Simulation summary

As measured, Ca2N (R-3m) has a volume of 24.02 Å³/atom (298 K, diffraction). MACE-MPA-0 (machine-learned potential) gives dicalcium nitride in R-3m, no. 166 an average volume per atom of 23.5 Å^3/atom.
PBEsol predicts that the yttrium scandium indium nitride YScInN3 in C2/m, no. 12 has an average volume per atom of 12.7 Å^3/atom.
r2SCAN+D3(BJ) gives As2 H5 O10 P1 in P-1, no. 2 an average volume per atom of 9.4 Å^3/atom.
PET-OMat-S (machine-learned potential) predicts that Mn3Ga in P63/mmc has an average volume per atom of 12.1 Å^3/atom.
Experiment gives Li2SiO3 (Cmc21) a volume of 9.84 Å³/atom (diffraction). r²SCAN gives Li2SiO3 in Cmc21 an average volume per atom of 9.8 Å^3/atom.
As measured, SiO2 (P3121) has a volume of 12.58 Å³/atom (298 K, diffraction). PBEsol predicts that α-quartz silicon dioxide in P3121, no. 152 has an average volume per atom of 12.5 Å^3/atom.
PET-OMat-S (machine-learned potential) gives the nickel zinc cadmium oxide Ni4ZnCdO8 in I-4, no. 82 an average volume per atom of 10.8 Å^3/atom.
PET-OMAD-S (machine-learned potential) predicts that the magnesium tin oxide MgSn2O3 in P21/m, no. 11 (remark: doubtful: it relaxed to a cell whose proportions differ from the given one's by over 8%) has an average volume per atom of 16.9 Å^3/atom.
PBE predicts that LuAP in R3c, no. 161 has an average volume per atom of 10.4 Å^3/atom.
SevenNet-0 (machine-learned potential) predicts that TiZrO4 in P21/c has an average volume per atom of 12.0 Å^3/atom.
PET-MAD-S 1.6 (machine-learned potential) gives C1 Ge2 Si3 in Imm2, no. 44 an average volume per atom of 16.9 Å^3/atom.
PET-MAD-S 1.6+D3(BJ) (machine-learned potential) gives Cd1 I1 Sb3 Zn1 in Cc, no. 9 an average volume per atom of 30.7 Å^3/atom.
GFN1-xTB (tight binding) gives the gallium indium oxide Ga3InO6 in P1, no. 1 an average volume per atom of 12.5 Å^3/atom.
PBEsol gives As1 O8 P1 Sc2 in I-4m2, no. 119 an average volume per atom of 11.1 Å^3/atom.
PBE predicts that the magnesium zirconium nitride MgZrN2 in R-3m, no. 166 has an average volume per atom of 11.6 Å^3/atom.
PBEsol gives MgCd3O4 in Pm-3m an average volume per atom of 12.4 Å^3/atom.
PBEsol gives the gallium aluminum antimonide GaAl2Sb3 in P3m1, no. 156 an average volume per atom of 29.0 Å^3/atom.
PBEsol predicts that cesium bismuth molybdate in P-3m1, no. 164 has an average volume per atom of 21.8 Å^3/atom.
SevenNet-l3i5+D3(BJ) (machine-learned potential) predicts that the zinc cadmium tin oxide ZnCd2Sn3O6 in Cm, no. 8 has an average volume per atom of 18.1 Å^3/atom.
Experiment gives MnS (Fm-3m) a volume of 17.82 Å³/atom (diffraction). PBEsol gives manganese monosulfide in Fm-3m, no. 225 (remark: not the ground state) an average volume per atom of 15.2 Å^3/atom.
LDA gives BaSrCuO3 in Imm2 an average volume per atom of 15.0 Å^3/atom.
PET-OMat-S+D3(BJ) (machine-learned potential) predicts that Hf1 O3 Te1 Zr1 in Pmm2, no. 25 (remark: doubtful: it relaxed to a cell whose proportions differ from the given one's by over 8%) has an average volume per atom of 17.3 Å^3/atom.
Measurements on NaCrSe2 (R-3m) find a volume of 20.50 Å³/atom (300 K, diffraction). SevenNet-0 (machine-learned potential) gives the sodium chromium selenide NaCrSe2 in R-3m, no. 166 an average volume per atom of 21.1 Å^3/atom.
Experiment gives CoPt (P4/mmm) a volume of 13.34 Å³/atom (diffraction). MACE-MPA-0 (machine-learned potential) predicts that fct CoPt has an average volume per atom of 13.5 Å^3/atom.